NaNdS$_4$Si (space group No. 11) was studied in r2SCAN shifted to the HSE06 gap, where its zero-frequency electronic refractive index equals 2.21, its electronic part of the relative permittivity (ε$_{el}$) equals 4.89, its 589 nm refractive index equals 2.30, its birefringence Δn at long wavelengths equals 0.065, its birefringence at 589 nm equals 0.078 and its V-number equals 19. Within r2SCAN+rVV10 shifted to the HSE06 gap, Ba$_2$Br$_6$Mg (space group No. 14) is found to have a zero-frequency electronic refractive index of 1.86, an electronic part of the relative permittivity (ε$_{el}$) of 3.45, a 589 nm refractive index of 1.89, a birefringence Δn at long wavelengths of 0.014, a birefringence at 589 nm of 0.014 and a V-number of 34. AlH$_6$Na$_2$Rb (space group No. 146) was studied in r2SCAN shifted to the HSE06 gap, where its zero-frequency electronic refractive index equals 1.69, its electronic part of the relative permittivity (ε$_{el}$) equals 2.86, its 589 nm refractive index equals 1.73, its birefringence Δn at long wavelengths equals 0.019, its birefringence at 589 nm equals 0.020 and its V-number equals 23. Within r2SCAN+rVV10 shifted to the HSE06 gap, Br$_6$CaCs$_2$Ge (space group No. 225) is found to have a zero-frequency electronic refractive index of 1.93, an electronic part of the relative permittivity (ε$_{el}$) of 3.71, a 589 nm refractive index of 1.99, a V-number of 18, an energy at which direct absorption first reaches 1 per micrometre of 4.06 eV and a calculated absorption onset relative to the band gap of 0.01 eV. Within r2SCAN+rVV10 shifted to the HSE06 gap, Ba$_4$Fe$_2$I$_5$S$_4$ (space group No. 87) is found to have a zero-frequency electronic refractive index of 2.16, an electronic part of the relative permittivity (ε$_{el}$) of 4.67, a 589 nm refractive index of 2.28, a birefringence Δn at long wavelengths of 0.094, a birefringence at 589 nm of 0.150 and an energy at which direct absorption first reaches 1 per micrometre of 2.71 eV. Within r2SCAN+rVV10 shifted to the HSE06 gap, C$_3$H$_{14}$F$_2$N$_2$O$_{13}$S$_2$U$_2$ (space group No. 4) is found to have a zero-frequency electronic refractive index of 1.65, an electronic part of the relative permittivity (ε$_{el}$) of 2.74, a 589 nm refractive index of 1.68, a birefringence Δn at long wavelengths of 0.078, a birefringence at 589 nm of 0.075 and a V-number of 42. Within r2SCAN+rVV10 shifted to the HSE06 gap, Ca$_4$Cl$_{12}$Na$_3$Rb (space group No. 204) is found to have a zero-frequency electronic refractive index of 1.64, an electronic part of the relative permittivity (ε$_{el}$) of 2.68, a 589 nm refractive index of 1.66, a V-number of 46, an energy at which direct absorption first reaches 1 per micrometre of 6.81 eV and a calculated absorption onset relative to the band gap of 0.03 eV. Within r2SCAN shifted to the HSE06 gap, Ag$_6$As$_2$O$_{13}$V$_2$ (space group No. 15) is found to have a zero-frequency electronic refractive index of 2.17, an electronic part of the relative permittivity (ε$_{el}$) of 4.72, a 589 nm refractive index of 2.29, a birefringence Δn at long wavelengths of 0.119, a birefringence at 589 nm of 0.133 and an energy at which direct absorption first reaches 1 per micrometre of 2.77 eV. Cl$_2$Hg$_2$Sn (space group No. 166) was studied in r2SCAN+rVV10 shifted to the HSE06 gap, where its zero-frequency electronic refractive index equals 2.54, its electronic part of the relative permittivity (ε$_{el}$) equals 6.47, its 589 nm refractive index equals 2.93, its birefringence Δn at long wavelengths equals 0.077, its birefringence at 589 nm equals 0.088 and its energy at which direct absorption first reaches 1 per micrometre equals 1.56 eV. In experiments on SnS (Pnma), the electronic permittivity is 19 (single crystal, along b, 300 K, oscillator fit to polarised far-infrared reflectivity). In experiments on SnS (orthorhombic), the refractive index is 3.6 (single crystal, infrared, extrapolated to zero wavelength, excluding lattice and free-carrier parts, infrared reflection). SnS (space group P4/nmm) was studied in r2SCAN+rVV10 shifted to the HSE06 gap, where its zero-frequency electronic refractive index equals 3.59, its electronic part of the relative permittivity (ε$_{el}$) equals 12.9, its 589 nm refractive index equals 4.59, its birefringence Δn at long wavelengths equals 0.502, its birefringence at 589 nm equals 1.417 and its energy at which direct absorption first reaches 1 per micrometre equals 1.12 eV. Within r2SCAN shifted to the HSE06 gap, AgF$_6$RbTc (space group No. 163) is found to have a zero-frequency electronic refractive index of 1.62, an electronic part of the relative permittivity (ε$_{el}$) of 2.62, a 589 nm refractive index of 1.64, a birefringence Δn at long wavelengths of 0.015, a birefringence at 589 nm of 0.017 and a V-number of 45. When ZnSO4 (Pnma) is measured, the refractive index is 1.7 (zinkosite, at 589 nm). Within r2SCAN shifted to the HSE06 gap, ZnSO4 (space group Pnma) is found to have a zero-frequency electronic refractive index of 1.67, an electronic part of the relative permittivity (ε$_{el}$) of 2.80, a 589 nm refractive index of 1.69, a birefringence Δn at long wavelengths of 0.019, a birefringence at 589 nm of 0.019 and a V-number of 76.